Li3VO4 [Pmn21] | r²SCAN+U+rVV10 | mean atomic volume: 10.3 Å3/atom; vs measured: volume = 10.65 Å³/atom (diffraction)
CsSrCaLaMg8Al8N16 [I-4] | r2SCAN | magnetization M: 0.00 μ_B/atom
Pt<sub>3</sub>Te<sub>2</sub> [R-3m], (0001) facet, slab: large | the study of adsorption in BEEF-vdW (on RPBE's structures) | standard deviation of the hydrogen adsorption energy over the BEEF-vdW ensemble: 0.12 eV | σ(E<sub>ads</sub>) of OOH from the BEEF-vdW ensemble: 0.32 eV | BEEF-vdW ensemble spread of the difference between the H* and OOH* binding energies: 0.23 eV
In<sub>4</sub>SnBi<sub>2</sub>Te [P4mm] | r²SCAN+rVV10 | energy of exfoliation: 34.3 meV Å⁻² | exfoliation energy E<sub>exf</sub> (dispersion term omitted): 18.6 meV Å⁻²
Ca<sub>2</sub>LaMoO<sub>5</sub>N [P2<sub>1</sub>] | HSE06 | calculated band gap E<sub>g</sub>: 3.41 eV
Fe<sub>5</sub>Pd<sub>3</sub> [C2/m] | r2SCAN | magnetization M: 1.98 μ_B/atom
Li<sub>2</sub>PbMgSn<sub>2</sub>O<sub>8</sub> [P4<sub>3</sub>2<sub>1</sub>2] | r2SCAN | compression modulus: 100 GPa
MnW<sub>7</sub>O<sub>24</sub> [P-1] | r²SCAN+U (remark: the magnetic order is undecided) | magnetization M: 0.00 μ_B/atom
CrB-type ThIr | r2SCAN | rms Fermi velocity: 6.82 10⁵ m/s | plasma frequency along the a axis: 5.64 eV | plasma frequency along the b axis: 4.86 eV | c-axis plasma frequency: 6.12 eV
(COS)(CO2)5 [Pc] | r²SCAN+rVV10 | modulus of rigidity: 4 GPa | E: 10 GPa
NaLaTe2 [R-3m] | DD-r²SCANH with spin-orbit coupling | calculated band gap E<sub>g</sub>: 2.22 eV
Ga9Ge2BiAs6 [Imm2], (110) surface | r2SCAN | surface energy σ: 0.69 J/m2
Mn2AlN3 [Cm] | r²SCAN+rVV10 | magnetization M: 0.00 μ_B/atom
TaW<sub>4</sub>Sn [I4/mmm] | r2SCAN | magnetization M: 0.00 μ_B/atom
Sr2MnO3I [P4/nmm], double counting: following, kelvin: 600 | r²SCAN+DMFT at 600 K, paramagnetic | max. long-lived local moment m<sub>z</sub> (DMFT, PM phase): 3.81 Bohr magnetons | largest DMFT instantaneous on-site magnetic moment (z component): 3.89 Bohr magnetons
NaLi<sub>3</sub>MoO<sub>5</sub> [P-1], (010) facet | r²SCAN+U | VBM depth below vacuum: 4.84 eV